DFT results

As measured, unstrained Cr2NiO4 (Fddd) has an ordered moment of 1.83 μB (for Ni, 2 K, neutron powder diffraction). When cubic Cr<sub>2</sub>NiO<sub>4</sub> in Fd-3m (uniaxial strain ε = -2.25% along [001]) is calculated with r2SCAN meta-GGA, the N(E) within ~0.4 eV of E<sub>F</sub> is 0.360 states/eV per atom, the spin polarization near E<sub>F</sub> is 100 % and the largest local spin magnetic moment μ<sub>spin</sub> is 2.811 μB.
We ran DFT (PBE) on cubic Ti in Fm-3m and found that its N(E) within ~0.4 eV of E<sub>F</sub> is 1.691 states/eV per atom.
Experimentally, unstrained CuBr (cubic, F-43m) has a band gap of 2.94 eV (300 K, direct). We ran DFT (PBE) on gamma-CuBr in F-43m (-0.8% uniaxial strain along [110]) and found that its calculated minimum vertical band gap is 0.538 eV.
When orthorhombic C<sub>4</sub>Ti<sub>2</sub>VZr in Pmmm is calculated with GFN1-xTB (tight binding), the average volume per atom is 9.9 Å3/atom.
When W6FeNi in Pm-3 is calculated with r2SCAN meta-GGA, the magnetic moment per atom is 0.38 μB per atom.
Measurements on GaAs (F-43m) find a volume of 22.59 Å³/atom (diffraction). When wurtzite GaAs in P63mc is calculated with SevenNet-0 (machine-learned potential), the average volume per atom is 23.8 Å3/atom.
We ran r2SCAN meta-GGA on B5P3As2 in R3m (+3% biaxial strain in the (0001) plane, other dimensions held) and found that its conduction-band effective mass is 0.34 m_e.
We ran PBE+D3(BJ) on trigonal BiClNb in P3m1 and found that its average volume per atom is 22.6 Å3/atom.